First-principles data

* Mn6Bi3SeS2 in C2/m: r²SCAN net spin moment 2.24 μB/atom
* wurtzite GaP in P63mc, +1.5% biaxial strain in the (10-10) plane: optB88-vdW V/N 21.2 A^3/atom [observed: unstrained GaP (F-43m): volume = 20.24 Å³/atom (diffraction)]
* Zr2AlN in R-3m, on the lattice of Zr2InN: HSE density of states N(E) averaged over approximately E_F ± 0.2 eV 0.322 states/eV per atom, mean Fermi speed 4.978 10⁵ m/s
* MnFe7N2 in I4/mmm: HSE net spin moment 2.35 μB/atom
* CdMg2S2Se in Imm2: r²SCAN electron effective mass m* 0.23 m₀
* Sr2CAs2BrI in Cm: r²SCAN electron effective mass m* 2.36 m₀
* NaCdP in P-6m2: GGA-PBEsol softest optical mode frequency at q = 0 (negative if unstable) 65.49 cm-1
* CuGaCl4 in I-4: GGA-PBEsol (remark: doubtful: two programs disagree under PBEsol) orientationally averaged effective hole mass (harmonic average) 4.224 m₀, Hill-averaged Poisson ratio 0.172
* Ga3AlAs4 in P3m1: GGA-PBEsol V/N 22.7 A^3/atom
* Cu2SiS3 in Imm2: HSE (remark: doubtful: it includes the strain energy of another functional's geometry) E_f -0.57 eV/atom
* VW3CN3 in P-6m2: r²SCAN crystallographic density D_x 13.84 g/cm^3, average nearest-neighbor distance ⟨d_NN⟩ 2.151 Å, lattice parameter a 5.706 Å, unit-cell edge length c 2.793 Å, average V-site bond length (6 nearest neighbors) 2.137 Å
* Bi2Ti4O11 in C2/m, -0.5% uniaxial strain along [010]: PET-OMAD-S (machine-learned potential) (remark: without LO-TO splitting) maximum zone-center phonon frequency (no LO-TO splitting) 862 cm-1